vdW-DF-C09 gives TiPtS2Se2 (C2/m) a volume per atom of 20 Å³/atom.
SevenNet-0 (machine-learned potential) predicts that InCuO (Aem2) (-2% [100] uniaxial strain) has a volume per atom of 17 Å³/atom.
PET-OMAD-S (machine-learned potential) gives Ba2SnTiO6 (Amm2) (+1% [001] uniaxial strain) a volume per atom of 14 Å³/atom.
When ScN (Fm-3m) is measured, the volume is 11.39 Å³/atom (diffraction). PET-MAD-S 1.6 (machine-learned potential) predicts that rock-salt ScN (Fm-3m) has a volume per atom of 11 Å³/atom.
GGA-PBE gives Pb2InNbO6 (lead indium niobate) (P4/mmm) a volume per atom of 14 Å³/atom.
LDA gives In3GaTe4 (I-42m) a volume per atom of 29 Å³/atom.
Measurements on Li2Si2O5 (Ccc2) find a volume of 11.23 Å³/atom (293 K, diffraction). MACE-MPA-0 (machine-learned potential) predicts that Li2Si2O5 (lithium disilicate) (I41/a) has a volume per atom of 15 Å³/atom.
GGA-PBEsol predicts that ZrHfSiO6 (P2) (under an applied pressure of 1.5 GPa) has a volume per atom of 20 Å³/atom.
rev-vdW-DF2 predicts that Sn4PtTe10 (P-3m1) (at 6 GPa) has a volume per atom of 27 Å³/atom.
CHGNet 0.3.0 (machine-learned potential) gives NaLuTi2O6 (Amm2) (under an applied pressure of 7.5 GPa) a volume per atom of 11 Å³/atom.
GGA-PBEsol gives Cd5SeTe4 (R3m) (ε_biax = -1.2% in the (0001) plane) a volume per atom of 33 Å³/atom.
r²SCAN+D3(BJ)-ATM predicts that InGaAl2N4 (I-4) (-2.4% [100] uniaxial strain) has a volume per atom of 12 Å³/atom.
In the lab, NiGa (Pm-3m) shows a volume of 12.09 Å³/atom (diffraction). r²SCAN predicts that B2 NiGa has a volume per atom of 12 Å³/atom.
CHGNet 0.3.0 (machine-learned potential) gives KBiZr2O6 (P4/mmm) a volume per atom of 15 Å³/atom.
GGA-PBEsol predicts that Ir3Co5 (Fmm2) has a volume per atom of 12 Å³/atom.
LDA gives NbPI (P3m1) a volume per atom of 22 Å³/atom.
SevenNet-0 (machine-learned potential) gives Ge3Si3N8 (R-3m) a volume per atom of 9 Å³/atom.
rVV10 predicts that Sc2Ge2Te5 (P-3m1) (-1% biaxial strain in the (0001) plane) has a volume per atom of 29 Å³/atom.
GGA-PBEsol predicts that IrPt2NiSi4 (Pm) (ε_biax = +1.5% in the (100) plane) has a volume per atom of 14 Å³/atom.
In the lab, In2Ge2O7 (C2/m) at ambient pressure shows a volume of 12.73 Å³/atom (300 K, diffraction). GGA-PBEsol gives thortveitite-type In2Ge2O7 (C2/m) (at 5 GPa) a volume per atom of 13 Å³/atom.
Experimentally, WO3 (P4/nmm) has a volume of 13.83 Å³/atom (diffraction). r²SCAN gives WO3 (P4/nmm) a volume per atom of 14 Å³/atom.
In experiments on OsSi (P213), the volume is 13.22 Å³/atom (diffraction). GGA-PBEsol predicts that B20 osmium monosilicide has a volume per atom of 13 Å³/atom.
PBE+D3(BJ) predicts that W3TaS2Se6 (Pm) has a volume per atom of 20 Å³/atom.
LDA predicts that full-Heusler ScNi2In has a volume per atom of 14 Å³/atom.
GGA-PBE predicts that Li2GeTeO6 (R3) has a volume per atom of 10 Å³/atom.
r²SCAN+D3(BJ) gives WAsI (Pm) a volume per atom of 24 Å³/atom.
GGA-PBEsol predicts that SrInSn (P63/mmc) has a volume per atom of 30 Å³/atom.
LDA predicts that NbReS4 (P-6m2) has a volume per atom of 17 Å³/atom.
As measured, MnBi2Te4 (R-3m) has a volume of 31.69 Å³/atom (diffraction). LDA predicts that MnBi2Te4 (R-3m) has a volume per atom of 30 Å³/atom.
Experimentally, Co (Fm-3m) has a volume of 11.13 Å³/atom (291 K, diffraction). CHGNet 0.3.0 (machine-learned potential) predicts that Co (Im-3m) has a volume per atom of 11 Å³/atom.
Experiment gives TiC (Fm-3m) a volume of 10.13 Å³/atom (diffraction). MACE-MPA-0 (machine-learned potential) gives TiC (titanium monocarbide) (P63/mmc) a volume per atom of 11 Å³/atom.
SevenNet-0+D3(BJ) (machine-learned potential) predicts that Zn2SnO4 (zinc orthostannate) (I-42d) has a volume per atom of 12 Å³/atom.